{"compound": "BaCa2MnPHF4", "space_group": "R3m", "method": "DFT (r2SCAN)", "average volume per atom [Å3/atom]": 16.5}
{"compound": "cesium strontium cadmium iodide (Cs2SrCdI6)", "space_group": "P-3m1", "method": "r2SCAN+rVV10", "average volume per atom [Å3/atom]": 45.2}
{"compound": "bismuth sulfide (Bi3S5)", "space_group": "C2/m", "method": "r2SCAN+rVV10", "average volume per atom [Å3/atom]": 24.4}
{"compound": "Rh2SiSe5", "space_group": "P2/m", "method": "DFT (r2SCAN)", "average volume per atom [Å3/atom]": 21.7}
{"compound": "InSb-IV", "space_group": "Cmcm", "method": "r2SCAN+rVV10", "average volume per atom [Å3/atom]": 27.9, "measured": "InSb (F-43m): volume = 33.85 Å³/atom (diffraction)"}
{"compound": "molybdenum boride (Mo7B2)", "space_group": "P4/mbm", "method": "DFT (r2SCAN)", "average volume per atom [Å3/atom]": 13.8}
{"compound": "Mn2FeB4", "space_group": "Pmmm", "method": "DFT (r2SCAN)", "average volume per atom [Å3/atom]": 8.0}
{"compound": "rubidium strontium beryllium hydride (Rb2SrBeH6)", "space_group": "P-1", "method": "DFT (r2SCAN)", "average volume per atom [Å3/atom]": 17.2}
{"compound": "Fe3IrCd", "space_group": "Pmma", "method": "DFT (r2SCAN)", "average volume per atom [Å3/atom]": 14.2}
{"compound": "zirconium copper silicide (Zr2CuSi)", "space_group": "Pnma", "method": "DFT (r2SCAN)", "average volume per atom [Å3/atom]": 17.5}
{"compound": "manganese gold telluride (Mn2Au2Te)", "space_group": "P21/m", "method": "r2SCAN+rVV10", "average volume per atom [Å3/atom]": 19.5}
{"compound": "GaGeNbO6", "space_group": "P321", "system": "spin-paired calculation", "method": "r2SCAN+U", "average volume per atom [Å3/atom]": 10.1}
{"compound": "Cu2Ru2O5", "space_group": "C2", "method": "DFT (r2SCAN)", "average volume per atom [Å3/atom]": 10.6}
{"compound": "CaSiN2", "space_group": "I-42d", "method": "DFT (r2SCAN)", "average volume per atom [Å3/atom]": 12.0, "measured": "CaSiN2 (Pbca): volume = 12.11 Å³/atom (150 K, diffraction)"}
{"compound": "K3Mn5Al2Ge2O18", "space_group": "P1", "method": "r2SCAN+rVV10", "average volume per atom [Å3/atom]": 13.4}
{"compound": "scandium titanium nitride (ScTi3N5)", "space_group": "Cm", "method": "DFT (r2SCAN)", "average volume per atom [Å3/atom]": 11.4}
{"compound": "Be7C2N2", "space_group": "Fd-3m", "method": "r2SCAN+rVV10", "average volume per atom [Å3/atom]": 6.7}
{"compound": "manganese telluride (Mn4Te5)", "space_group": "I4/m", "method": "DFT (r2SCAN)", "average volume per atom [Å3/atom]": 26.2}
{"compound": "barium scandium indium nitride (Ba3ScInN4)", "space_group": "P21/c", "method": "DFT (r2SCAN)", "average volume per atom [Å3/atom]": 20.1}
{"compound": "iron oxide (Fe2O3)", "space_group": "C2/c", "method": "r2SCAN+U", "average volume per atom [Å3/atom]": 10.9, "measured": "volume = 10.07 Å³/atom (293 K, diffraction)"}
{"compound": "CaAgBi2 intermetallic", "space_group": "P4/nmm", "system": "spin-paired calculation", "method": "DFT (r2SCAN)", "average volume per atom [Å3/atom]": 27.3}
{"compound": "YGe3N3", "space_group": "P1", "method": "DFT (r2SCAN)", "average volume per atom [Å3/atom]": 15.8}
{"compound": "Zr2PNO5F6", "space_group": "I41md", "method": "DFT (r2SCAN)", "average volume per atom [Å3/atom]": 22.7}
{"compound": "Fe13Sn3 intermetallic", "space_group": "Pm-3m", "method": "DFT (r2SCAN)", "average volume per atom [Å3/atom]": 13.3}
{"compound": "Ir2SiO7", "space_group": "C2/c", "method": "r2SCAN+rVV10", "average volume per atom [Å3/atom]": 9.5}
{"compound": "Zr2Fe3Os intermetallic", "space_group": "P63/mmc", "method": "r2SCAN+rVV10", "average volume per atom [Å3/atom]": 15.2}
{"compound": "Ti2Fe2Co2SnGe", "space_group": "P4mm", "method": "DFT (r2SCAN)", "average volume per atom [Å3/atom]": 13.1}
{"compound": "CrRh3O6", "space_group": "R-3m", "method": "r2SCAN+U", "average volume per atom [Å3/atom]": 10.5}
{"compound": "sodium ruthenium hydride (Na4RuH6)", "space_group": "R-3c", "system": "spin-paired calculation", "method": "r2SCAN+rVV10", "average volume per atom [Å3/atom]": 11.9}
{"compound": "InSi2Sb", "space_group": "I-42d", "method": "r2SCAN+rVV10", "average volume per atom [Å3/atom]": 27.1}
{"compound": "thorium tantalum nitride (ThTaN3)", "space_group": "Pnma", "method": "B3LYP", "average volume per atom [Å3/atom]": 13.4}
{"compound": "Zr2Zn2Sn intermetallic", "space_group": "Cmmm", "method": "DFT (r2SCAN)", "average volume per atom [Å3/atom]": 18.8}